Task: estimate the r²SCAN result for Ag₃Hg₂In (P2/c, monoclinic).
Answer: volume 19.7 A^3/atom

Q: What does r²SCAN give for Be₂Zr (P6/mmm, hexagonal)?
A: The volume is 13.7 A^3/atom.

Task: estimate the r²SCAN result for CaNiO₃ (Cmcm, orthorhombic).
Answer: volume 9.9 A^3/atom

Q: What does r²SCAN give for Cs₄Hf₃O₉ (P2₁/m, monoclinic)?
A: The volume is 19.6 A^3/atom.

Task: estimate the r²SCAN result for Nb₂O₅ (P2₁/c, monoclinic).
Answer: volume 12.5 A^3/atom
In experiments on Nb2O5 (C2/c), the volume is 11.91 Å³/atom (diffraction).

Q: What does r²SCAN+U give for Na3Li2Cu3Ti4O12 (P-1)?
A: The volume is 10.8 A^3/atom.

Task: estimate the r²SCAN result for FFeO (Pmn2₁, orthorhombic).
Answer: volume 10.9 A^3/atom

Task: estimate the r²SCAN result for CdMg₂O₈V₂ (Cmce, orthorhombic).
Answer: volume 11.8 A^3/atom

Task: estimate the r²SCAN result for Be₂Nb₃Si₂ (Immm, orthorhombic).
Answer: volume 13.6 A^3/atom

Q: What does r²SCAN+U give for CrF₆LiNi (P4₂nm, tetragonal)?
A: The volume is 10.7 A^3/atom.

Task: estimate the r²SCAN+U result for O1-CoO₂.
Answer: volume 10.5 A^3/atom
In the lab, CoO2 (Cm) shows a volume of 10.12 Å³/atom (diffraction).

Task: estimate the r²SCAN+rVV10 result for ordered Sn₂SiSe₁.₅S₂.₅ (P1, triclinic).
Answer: volume 25.4 A^3/atom